Calculated properties

| Compound | Space group | System | Method | Remark | Result | observed |
|---|---|---|---|---|---|---|
| MnPd$_{2}$O$_{6}$ | P-31m, #162 | - | rev-vdW-DF2 | - | compression modulus 70 GPa | - |
| rhombohedral LaCuO$_{3}$ | - | Cu-site Nb (NbCu), 1/8 substitution | DFT-r2SCAN | - | lattice parameter a 5.545 Å; c 13.32 Å; average distance from the impurity site to the 6 nearest atoms 1.964 Å; ΔV/V (per-atom volumes) 3.296 % | - |
| γ-MoC | - | Mo-site Co (CoMo), 1/18 substitution | DFT-r2SCAN | - | lattice parameter a 2.904 Å; c 2.803 Å; average distance from the impurity site to the 6 nearest atoms 2.182 Å; ΔV/V (per-atom volumes) -0.999 % | - |
| InAl$_{2}$As$_{2}$Sb | P3m1, #156 | neutral vacancy on the Sb sublattice (VSb) (next to 4 In), 48-atom supercell | DFT-HSE06 | - | calculated electronic gap between occupied and empty levels 0.000 eV | - |
| (100) Co$_{3}$Si surface | I4/mmm, #139 | film thickness 3.5 Å | DFT-r2SCAN | doubtful: it includes the strain energy of another functional's geometry | specific surface energy 2.02 J/m^2 | - |
| (11-20) Co$_{3}$Cu$_{4}$ surface | R3m, #160 | film thickness 6.2 Å | DFT-r2SCAN | - | average DOS within approximately ±0.2 eV of the Fermi level 0.523 states/eV per atom; spin polarisation in the vicinity of the Fermi level -43.01 %; max. atomic spin moment m$_{s}$ 2.116 μ_B | - |
| ZrS$_{2}$I$_{2}$ | C2/m, #12 | isolated sheet, layer number N = 1 | HISS+SOC | - | calculated VBM–CBM gap 2.67 eV | - |
| (110) Sc$_{4}$Ni$_{5}$Zn surface | P4/mmm, #123 | film thickness 6.6 Å | DFT-r2SCAN | - | average DOS within approximately ±0.2 eV of the Fermi level 0.668 states/eV per atom | - |
| Cu3Au-type Pt$_{3}$Sn | - | Sn-site Pb (PbSn), 1/8 substitution | DFT-HSE06 | - | average DOS within approximately ±0.4 eV of the Fermi level 0.241 states/eV per atom | - |
| Al2B3As3Sb2 | C2 | Sn substituting for Al (site 2 of 2), 1 in 10 | DFT-PBEsol | doubtful: it relaxed to a cell whose proportions differ from the given one's by over 8% | average DOS within approximately ±0.4 eV of the Fermi level 0.220 states/eV per atom | - |
| La$_{2}$Ni$_{2}$Ga | Cmmm, #65 | neutral vacancy on the La sublattice (VLa), 30-atom supercell, elemental reference states | DFT-PBEsol | - | energy of formation 3.19 eV | - |
| CaZrV2O8 | I-4m2 | (100) surface, 10.5 Å film | DFT-HSE06 | - | ionisation energy 8.42 eV | - |
| TiMn2Ga5 | I4/mmm | (100) surface, 3.8 Å film | vdW-DF-C09 | - | average DOS within approximately ±0.2 eV of the Fermi level 1.143 states/eV per atom; spin polarisation in the vicinity of the Fermi level -28.41 %; max. atomic spin moment m$_{s}$ 3.242 μ_B | - |
| Ba$_{4}$Ga$_{6}$Al$_{8}$SiGe | I-42m, #121 | - | r2SCAN+D3(BJ) | - | energy relative to the composition-weighted average of Ba$_{2}$Ga$_{3}$Al$_{4}$Ge and Ba$_{2}$Ga$_{3}$Al$_{4}$Si in their P-4m2 forms -0.421 meV/atom | - |
| LaFe2Si | R3m | - | mBEEF | - | calculated VBM–CBM gap 0.00 eV | - |
| (100) Na$_{2}$CdSnS$_{4}$ surface | I-4, #82 | film thickness 6.4 Å | DFT-HSE06 | - | calculated VBM–CBM gap 3.17 eV | - |
| CaGa2Al | Pnma | (001) surface, 16.7 Å film | HISS | - | work function Φ 3.77 eV | - |
| Y$_{6}$Ru$_{8}$BiSb | P2/m, #10 | - | DFT-PBEsol | - | E$_{f}$ -0.24 eV/atom | - |
| carbon nitride imide (HC$_{2}$N$_{3}$) | - | (110) surface, film thickness 7.7 Å | DFT-HSE06 | - | EA 2.96 eV | - |
| Mg$_{7}$Y$_{3}$Ru | P6$_{3}$/mmc, #194 | Y-site Ta (TaY), 1/12 substitution | DFT-r2SCAN | - | ΔE$_{sub}$ 1.96 eV | - |
| (001) Pd$_{8}$Al surface | I4/mmm, #139 | film thickness 5.8 Å | DFT-PBEsol | - | work function Φ 5.08 eV | - |
| Pd3Pb | R-3m | - | AM05 | - | cell volume per atom 16.5 Å³ per atom | Pd3Pb (Pm-3m): volume 16.16 Å³/atom (diffraction) |
| InGaS$_{2}$Se | Cm, #8 | S-site As (AsS) (next to 1 Ga and 2 In), 1/12 substitution | DFT-r2SCAN | - | ΔE$_{sub}$ 1.56 eV | - |
| InGa$_{3}$Al$_{2}$P$_{6}$ | C2, #5 | - | MACE-MPA-0 (machine-learned potential) | - | Debye characteristic temperature from elastic data 403.8 K | - |